## monoclinic strontium bismuth oxide Sr2Bi2O5 in #14, Cd at the Bi position (Cd(Bi)), on 1 of 8 sublattice sites
HSE06 results
remark: doubtful: a missing or small moment may come from starting with too little spin, or none
computed widest band gap in the vicinity of the Fermi level: 2.812 eV
computed energy separation between the highest filled and lowest empty states: 0.000 eV

## trigonal cesium potassium sodium telluride CsKNa2Te2 (11-20) in #164, film thickness 10.7 Å
PBEsol results
ionization potential (IP): 3.94 eV

## Ba3Ag4Sn2 in C2/m
MS-PBEl results
computed E_gap: 0.00 eV

## tetragonal silver mercury indium selenide Ag3Hg2In3Se8 in #81
r²SCAN+D4 results
ΔEf: -0.45 eV/atom

## rhombohedral Fe3GaAl intermetallic in #166
PBEsol+DMFT results
largest paramagnetic-state d-shell local moment at long times: 1.216 Bohr magnetons
largest instantaneous d-shell moment m_inst: 2.059 Bohr magnetons

## ilmenite-type TiMgO3
PBEsol results
bulk modulus B0: 173 GPa
observed: bulk modulus 161 GPa (single crystal, high-pressure single-crystal X-ray diffraction)

## cubic Y2IrNi intermetallic in #225
HISS results
near-Fermi-level density of states (DOS, window half-width ≈ 0.4 eV): 0.399 states/eV per atom

## Heusler Co2MnGe, Be at the Mn position (Be(Mn)), on 1 of 8 sublattice sites
PBEsol+DMFT results
largest paramagnetic-state d-shell local moment at long times: 3.380 Bohr magnetons
largest instantaneous d-shell moment m_inst: 3.567 Bohr magnetons